Calculated properties

Within PET-OMat-S (machine-learned potential), ordered Sr0.2Ba0.8Se0.8S0.2 (Immm) is found to have a bulk modulus B of 37 GPa.
Within RPA@PBEsol, VMnCoGe (P4mm) (remark: doubtful: it includes the strain energy of another functional's geometry) is found to have a formation energy per atom of -0.17 eV/atom.
Within DFT-LDA, NbW3Co8 (P-4m2) is found to have a net magnetic moment μ of 0.00 μB/atom.
Cd3ZnSe2Te2 (R3m) was studied in Stillinger-Weber (force field), where its average volume per atom equals 29.3 Å³ per atom.
Within r²SCAN, VFe2C (Pna21) (-1.5% uniaxial strain along [100]) (remark: doubtful) is found to have a DOS near EF (about ±0.4 eV) of 0.620 states/eV per atom, a degree of spin polarisation around EF of -34.00 %, a maximum site-projected spin moment of 2.319 μB, a total energy per atom referenced to zero strain of 1.808 meV atom⁻¹ and a tension-positive uniaxial stress of -3.573 GPa.
TlGaSSe (P63mc) was studied in rev-vdW-DF2 (remark: doubtful: the gap is so narrow that the bands may be crossed or inverted), where its computed energy band gap equals 0.04 eV.
CoAu2Ga2 (P3m1) was studied in OFR2, where its average volume per atom equals 16.2 Å³ per atom.
Within r²SCAN, Y3Ir2AgIn3 (P-62m) is found to have a lattice parameter a of 7.661 Å, a unit-cell edge length c of 3.853 Å, a crystallographic density Dx of 9.358 g/cm3, a nearest-neighbor distance averaged over all atoms of 2.883 Å, a shortest Y nearest-neighbour distance of 3.008 Å and a maximum distance from Y to its first-shell neighbors of 3.379 Å.
Within GGA-PBEsol, TaCr2B4 (Immm) is found to have a DOS near EF (about ±0.2 eV) of 0.681 states/eV per atom.
Pt3PdSe8 (R-3m) (constrained to the Pt3PdS8 lattice) was studied in BEEF-vdW, where its DOS near EF (about ±0.4 eV) equals 0.331 states/eV per atom.
Within r2SCAN+SOC, MoFe3 (Pm-3m) (remark: doubtful) is found to have a DOS near EF (about ±0.2 eV) of 0.604 states/eV per atom, a maximum site-projected spin moment of 1.653 μB and a largest orbital moment magnitude on any atom of 0.040 μB.
Within CHGNet 0.3.0 (machine-learned potential), Ag6AsPO8 (R3) is found to have an average volume per atom of 14.6 Å³ per atom.
Within GGA-PBEsol, Cs4CdAs2 (R-3m) is found to have a computed energy band gap of 0.59 eV.
Within vdW-DF2, AlBiTe (Cmc21) is found to have a DOS near EF (about ±0.2 eV) of 0.221 states/eV per atom.
Ag2AlF5 (Immm) was studied in PET-MAD-S 1.6 (machine-learned potential), where its GH equals 22.84 GPa, its aggregate Young's modulus Y (VRH) equals 62.11 GPa, its Hill-averaged Poisson ratio equals 0.360, its longitudinal wave velocity of the polycrystalline aggregate equals 4.380 km s⁻¹, its speed of sound (shear waves, polycrystal) equals 2.050 km s⁻¹ and its ΘD (elastic) equals 293.0 K.
Within r²SCAN, CrPdP (P-62m) (uud state) is found to have a net magnetic moment μ of 0.34 μB/atom.
Within r²SCAN, ordered Zr0.5Ti0.5S3 (P-1) is found to have an average electron effective mass of 0.90 m_e.
Within PET-MAD-S 1.6 (machine-learned potential), Nb6CuP2 (P-62m) (remark: without LO-TO splitting) is found to have a highest optical phonon frequency at Γ of 360 cm^-1.
Sr4Ni3P (Pmm2) (constrained to the Sr4Pt3P lattice) was studied in r²SCAN, where its nearest-neighbor distance averaged over all atoms equals 2.652 Å and its average distance from the Ni site to its first coordination shell equals 2.817 Å.
Within HSE, Lu3C2 (P-3m1) is found to have a lowest optical-branch frequency at the BZ center (negative for an imaginary mode) of 68.31 cm^-1.
Within r²SCAN, Nb4Ni3Rh (Pmmm) is found to have a crystallographic density Dx of 9.353 g/cm3, a nearest-neighbor distance averaged over all atoms of 2.704 Å, a lattice parameter a of 3.838 Å, a unit-cell parameter b of 3.884 Å, a unit-cell edge length c of 7.747 Å and an average Ni-site bond length (12 nearest neighbors) of 2.726 Å.
Within r²SCAN, paramelaconite (Cu4O3) is found to have a maximum site-projected spin moment of 0.627 μB. In the lab, it shows an ordered moment of 0.46 μB (for Cu, on Cu²⁺, the only magnetic site, by neutron diffraction, on a natural single crystal).
Within PBEsol+DMFT, Mn2CoS2O4 (Cm) (uniaxial ε_[010] = +1.6%, ε⊥ = 0) is found to have a largest paramagnetic-state d-shell local moment at long times of 3.057 μB and a maximum equal-time d-shell moment of 3.268 μB.
Within rVV10, CB4Cl6O (R3m) is found to have an average volume per atom of 20.8 Å³ per atom. In the lab, it shows a volume of 22.69 Å³/atom (292 K, diffraction).